DFT (LDA) predicts that Mg3SbH3 (Pm-3m, cubic) (remark: without LO-TO splitting) has a highest zone-center phonon frequency of 577 cm⁻¹. GFN1-xTB (tight binding) gives GeSi3 (P-6m2) (+1.5% biaxial strain in the (11-20) plane, other dimensions held) (remark: without LO-TO splitting) a highest zone-center phonon frequency of 420 cm⁻¹. Measurements on Si0.75Ge0.25 (diamond-type random alloy, Fd-3m) find a highest zone-centre phonon of 502 cm⁻¹ (film, 300 K, Raman scattering). DFT-PBEsol predicts that InAlN2 (P3m1) (remark: without LO-TO splitting) has a highest zone-center phonon frequency of 709 cm⁻¹. PET-OMAD-S (machine-learned potential) gives the cesium palladium fluoride Cs2PdF6 (Fm-3m, cubic) (remark: without LO-TO splitting) a highest zone-center phonon frequency of 578 cm⁻¹. MACE-MPA-0 (machine-learned potential) predicts that MoRu intermetallic (P-6m2, hexagonal) (remark: without LO-TO splitting) has a highest zone-center phonon frequency of 119 cm⁻¹. MACE-MPA-0 (machine-learned potential) predicts that TlGaPAs (Pmm2, orthorhombic) (+0.75% biaxial strain in the (001) plane) (remark: without LO-TO splitting) has a highest zone-center phonon frequency of 279 cm⁻¹. DFT-PBE predicts that spinel MnIn2O4 (remark: without LO-TO splitting) has a highest zone-center phonon frequency of 526 cm⁻¹. DFT-PBE gives δ-WN (P-6m2, hexagonal) (remark: without LO-TO splitting) a highest zone-center phonon frequency of 454 cm⁻¹. optB88-vdW gives Zr2Ni intermetallic (I4/mcm, tetragonal) (remark: without LO-TO splitting) a highest zone-center phonon frequency of 241 cm⁻¹. revPBE+D3(BJ) gives bromargyrite (AgBr) (remark: without LO-TO splitting) a highest zone-center phonon frequency of 103 cm⁻¹. Measurements on AgBr (Fm-3m) find a highest zone-centre phonon of 79 cm⁻¹ (290 K, far-infrared reflection). DFT-PBE gives Cd2HgS2Se (P3m1) (+1.6% biaxial strain in the (0001) plane, other dimensions held) (remark: without LO-TO splitting) a highest zone-center phonon frequency of 258 cm⁻¹. DFT-PBE gives rocksalt InN (on the lattice of ZrN) (remark: without LO-TO splitting) a highest zone-center phonon frequency of 320 cm⁻¹. As measured, InN (F-43m) has a highest zone-centre phonon of 457 cm⁻¹ (film, Raman scattering). PBE+D3 gives the indium aluminum carbide InAlC (F-43m, cubic) (remark: without LO-TO splitting) a highest zone-center phonon frequency of 209 cm⁻¹. PET-OMat-S (machine-learned potential) predicts that the lanthanum aluminum silicide LaAlSi (I41md, tetragonal) (+2% biaxial strain in the (001) plane) (remark: without LO-TO splitting) has a highest zone-center phonon frequency of 406 cm⁻¹. As measured, unstrained LaAlSi (body-centered tetragonal, LaPtGe-type, I41md) has a highest zone-centre phonon of 422 cm⁻¹ (single crystal, 300 K, polarized Raman spectroscopy). PET-OMAD-S+D3(BJ) (machine-learned potential) gives YSeH (P-6m2, hexagonal) (-2.4% uniaxial strain along [11-20]) (remark: without LO-TO splitting) a highest zone-center phonon frequency of 1232 cm⁻¹. PET-OMAD-S (machine-learned potential) predicts that ordered Mg0.5Zn0.5O (R3m, rhombohedral) (remark: without LO-TO splitting) has a highest zone-center phonon frequency of 535 cm⁻¹. DFT-PBEsol gives Tl2ClI (Amm2) (-3% uniaxial strain along [100]) (remark: without LO-TO splitting) a highest zone-center phonon frequency of 114 cm⁻¹. DFT-PBEsol predicts that rutile ZnF2 (P42/mnm) (+1.6% uniaxial strain along [100]) (remark: without LO-TO splitting) has a highest zone-center phonon frequency of 504 cm⁻¹. Experiment gives unstrained ZnF2 (rutile, P42/mnm) a highest zone-centre phonon of 522 cm⁻¹ (single crystal, B2g, Raman). PET-OMat-S (machine-learned potential) predicts that AgMnO2 (P63/mmc) (remark: without LO-TO splitting) has a highest zone-center phonon frequency of 554 cm⁻¹. PET-OMat-S (machine-learned potential) gives CoAl2O4 (Fd-3m) (+3.6% biaxial strain in the (001) plane, other dimensions held) (remark: without LO-TO splitting) a highest zone-center phonon frequency of 683 cm⁻¹. As measured, unstrained CoAl2O4 (Fd-3m) has a highest zone-centre phonon of 751 cm⁻¹ (powder, Raman). MACE-MPA-0 (machine-learned potential) predicts that Ta2TiNbV2C4 (Pm, monoclinic) (remark: without LO-TO splitting) has a highest zone-center phonon frequency of 673 cm⁻¹. DFT-PBE predicts that AuCu3-type LuGa3 (+3% uniaxial strain along [111]) (remark: without LO-TO splitting) has a highest zone-center phonon frequency of 175 cm⁻¹. SevenNet-0 (machine-learned potential) predicts that MgZnNF (P-6m2, hexagonal) (-1% biaxial strain in the (0001) plane) (remark: without LO-TO splitting) has a highest zone-center phonon frequency of 434 cm⁻¹. DFT-PBE gives a 2D sheet of TaInPCl (-1.5% biaxial strain in its plane) (remark: without LO-TO splitting) a highest zone-center phonon frequency of 442 cm⁻¹.